Simulation summary

Hg₂SeTe₂Zn (I4̄m2) by LAK → volume 33.1 Å³/atom
Al₃Cu (Pm3̄n) by r2SCAN meta-GGA → density 4.045 g/cm³, mean distance to the nearest neighbour 2.529 Å, lattice constant a 4.913 Å, mean distance from the Cu site to its 12 nearest neighbours 2.747 Å
Ga₄Sr₃ (Immm) by vdW-DF3-opt2 → volume 28.2 Å³/atom
BaSrMgB2S6 (Cm) by DFT (PBEsol) (remark: doubtful: the cell and its end members may not have kept one structure) → energy of mixing from Ba2MgB2S6 and Sr2MgB2S6 in the C2/m structure 2.077 meV/atom
GaPd₂Si (P4/mmm) by r2SCAN meta-GGA → computed band gap 0.00 eV
OTiY (P4/nmm), on the lattice of ScTiO by DFT (PBEsol) → density of states within about 0.2 eV of the Fermi level 0.797 states/eV per atom
Cd₅S₃Te₂ (C2) by Stillinger-Weber (force field) → volume 28.2 Å³/atom
CMoNTi (P3̄m1) by revTPSS → density of states within about 0.2 eV of the Fermi level 0.557 states/eV per atom
BiO₂Y₂ (I4/mmm) by r2SCAN meta-GGA (remark: without LO-TO splitting) → top optical phonon 537 cm-1
SSeW (P3m1) by HISS+SOC → computed smallest direct gap 1.353 eV; vs experimental value: SSeW (alloy, P63/mmc): optical gap 1.77 eV (1 layer, micro-photoluminescence peak)
CdHg₄Se₄Te (I4̄m2) by MACE-MPA-0 (machine-learned potential) → volume 32.1 Å³/atom
Ca₆Ge₂O (Fm3̄m) by PBEsol+D3(BJ) (remark: doubtful: it includes the strain energy of another functional's geometry) → energy of formation -1.10 eV/atom
Ba₂Cu₂SSeTe (Cm) by DFT (PBEsol) → lowest optical phonon at the zone centre (negative if imaginary) 52.60 cm⁻¹
Ca3GeO5 (P-43m) by HSE12 → mean electron mass 0.42 m_e
Pb₂STe₃Zn₂ (Pm) by DFT-LDA → volume 28.2 Å³/atom
Hg₃Te₄Zn (Amm2), at 2 GPa by MACE-MPA-0+D3(BJ) (machine-learned potential) (remark: without LO-TO splitting) → top optical phonon 174 cm-1
BaCuSi (P-6m2) by r2SCAN meta-GGA → volume 25.1 Å³/atom
Be₃HgS₂Se₂ (Pmm2) by LDA+U → computed band gap 1.30 eV
CGeSi₆ (R3m), at 10 GPa by DFT (PBEsol) → computed band gap 0.00 eV
B₂GaP₂Sb (P3m1) by HISS → computed smallest direct gap 1.660 eV, hole mass (harmonic mean over directions) 0.242 m_e, shear modulus (Hill average) 96.28 GPa, Young's modulus (Hill average) 228.0 GPa, elastic constant C11 249.2 GPa, elastic constant C12 54.41 GPa
Cd₂Se₂TeZn (I4̄m2) by HSE06 hybrid DFT → computed band gap 1.43 eV
CdPb₂SSe₂ (I4mm) by MACE-MPA-0 (machine-learned potential) → volume 27.1 Å³/atom
AlCo₂Ni (P4/mmm), -3% uniaxial strain along [110], other dimensions held by r2SCAN meta-GGA (remark: without LO-TO splitting) → top optical phonon 397 cm-1
CoI₆Pb₂ (C2/m) by DFT (PBEsol) → net moment 0.33 μB/atom
Co₃Ge₂Zn (P6/mmm) by r2SCAN+rVV10 → net moment 0.36 μB/atom
CuScTe₂ (I4̄2d) by r2SCAN+SOC → computed band gap 1.12 eV
NaScAs2O7 (C2) by r2SCAN meta-GGA → volume 13.1 Å³/atom
Mo₂Ta₃W (P4/mmm) by r2SCAN+rVV10 (remark: doubtful: it includes the strain energy of another functional's geometry) → energy of formation -0.16 eV/atom
Cl₂Fe₂OS₂Sr₂ (I4/mmm), +1% uniaxial strain along [001] by optB86b-vdW → net moment 0.89 μB/atom
Cr₃Hf₂Pt (R3̄m) by HSE06 hybrid DFT (remark: without LO-TO splitting) → top optical phonon 313 cm-1
BaBi₂Hf (R3̄m), +2% biaxial strain in the (0001) plane, other dimensions held by DFT (PBEsol) → density of states within about 0.2 eV of the Fermi level 0.253 states/eV per atom, mean Fermi velocity 5.509 10⁵ m/s, energy relative to the unstrained cell 8.117 meV/atom, mean in-plane stress, positive in tension 1.892 GPa
HfP₂Si₂Ta (P4mm), on the lattice of TaNbSi2P2 by r2SCAN meta-GGA → resistivity times mean free path, ρλ (along c) 53.93 10⁻¹⁶ Ω m²